Computed values

With PBE, we obtain for Tl2Ga2SeTe3 [Cmcm] a volume of 31.3 Å³/atom. With optB88-vdW, we obtain for CsAlSeTe [Fmmm] a calculated smallest direct gap of 2.290 eV. With LDA, we obtain for Ge2ZrSiO6 [P4/mmm, no. 123] a mean electron mass of 0.22 m_e. With LDA, we obtain for hexagonal-diamond germanium a density of 5.427 g/cm³, a mean distance to the nearest neighbour of 2.431 Å, a lattice constant a of 3.963 Å, a lattice constant c of 6.535 Å and a mean distance from the Ge site to its 4 nearest neighbours of 2.435 Å. As measured, Ge (Fd-3m) has a density of 5.323 g/cm³ (at STP). As measured, Ge (P63/mmc) has a = 3.986, c = 6.577 Å (nanostructure, synchrotron X-ray diffraction).